DFT results

Task: estimate the vdW-DF3-opt2 result for cubic Y-Al compound YAl2 (Fd-3m, No. 227).
Answer: formation energy -0.6 eV per atom
In the lab, it shows a formation enthalpy of -160.4 kJ/mol, or -0.5542 eV/atom (Calvet calorimetry).

Q: What does r²SCAN+D4 give for almandine (Fe3Al2Si3O12)?
A: The calculated least direct gap is 0.85 eV.

Q: What does B3LYP give for orthorhombic Ag2CrO4 (silver chromium oxide) (Pnma, No. 62)?
A: The calculated band gap is 3.3 eV.
As measured, it has a band gap of 1.75 eV.

Task: estimate the r²SCAN+rVV10 result for wolframite-type InNbO4.
Answer: lattice constant a 4.849 Å, lattice constant b 5.775 Å, lattice constant c 5.140 Å and cell angle β 91.01 degrees
When it is measured, a = 4.843, b = 5.771, c = 5.149 Å (powder X-ray diffraction at ambient conditions, on the paper's own axes).

Q: What does GLLB-SC give for rhombohedral B4C (R-3m, No. 166) (single point on the r2SCAN geometry)?
A: The calculated band gap is 2.7 eV.
As measured, it has a band gap of 2.0 eV (icosahedral).

Q: What does PBE0 give for orthorhombic KNb3O8 (potassium niobium oxide) (Cmcm, No. 63) (remark: the highest polar mode's)?
A: The TO phonon at Γ is 1024 cm⁻¹.

Q: What does B3LYP give for orthorhombic bixbyite Mn2O3?
A: The calculated least direct gap is 2.51 eV.
When Mn2O3 (ζ, perovskite, P-1) is measured, the band gap is 0.45 eV (direct).

Q: What does vdW-DF2 give for L12 Pd3Pb?
A: The formation energy is -0.2 eV per atom.
As measured, Pd3Pb (Pm-3m) has a formation enthalpy of -118 kJ/mol (give or take 0.032, by direct synthesis calorimetry).

Task: estimate the rVV10 result for orthorhombic CsGdHgSe3 (cesium gadolinium mercury selenide) (Cmcm, No. 63).
Answer: lattice constant a 4.344 Å, lattice constant b 15.841 Å and lattice constant c 11.248 Å
When it is measured, a = 4.238, b = 15.73, c = 11.011 Å (153 K, diffraction, on the paper's own axes).

Task: estimate the HSE06 hybrid DFT result for C14 HfAl2 (P6_3/mmc, No. 194).
Answer: volume 17 Å³ per atom

Task: estimate the DFT (PBEsol) result for LuAg2 (I4/mmm).
Answer: lattice constant a 3.603 Å and lattice constant c 9.030 Å
In experiments on LuAg2 (I4/mmm), a = 3.628, c = 9.113 Å (MoSi2 type).

Q: What does DFT (PBEsol) give for hexagonal Cs2W3O9(TeO3) (P6_3, No. 173)?
A: The volume is 16 Å³ per atom.
Measurements on it find a volume of 16.03 Å³/atom (296 K, diffraction).